First-principles data

formula & space group & case & measured & functional & mean atomic volume [Å3/atom] \\
\hline
Pb$_3$Sr & R-3m & - & Pb3Sr (P4/mmm): volume 30.84 Å³/atom (diffraction) & WC & 31.0 \\
lithium niobate-type magnesium titanate & - & (0001) plane strained biaxially by -2% & unstrained MgTiO3 (R-3): volume 10.26 Å³/atom (diffraction) & r²SCAN & 9.9 \\
MgTi2O4 & Cmcm & - & - & r²SCAN & 9.8 \\
AgPS & Pnma & at 2 gigapascals & - & GGA-PBEsol & 19.5 \\